Al2CS (R3m), -2% biaxial strain in the (0001) plane by HSE06@PBE => calculated smallest direct gap 2.698 eV
strontium tin sulfide (SrSnS₃) (Pnma, No. 62), uniaxially strained by +1.5% along [100] by HSEsol (remark: doubtful: the step to a band edge, which was taken from another method's bands, may not hold here) => calculated smallest direct gap 1.881 eV
zinc-blende AlP, uniaxially strained by +3.6% along [110] by HSE06@PBE => calculated smallest direct gap 3.634 eV; vs experiment: unstrained AlP (F-43m): smallest direct gap 3.6 eV (298 K)
γ-TaNO, under biaxial strain of +1.6% in the (001) plane by PBE0@PBE => calculated smallest direct gap 4.363 eV; vs experiment: unstrained TaNO (C2/m): smallest direct gap 2.59 eV (powder, optical)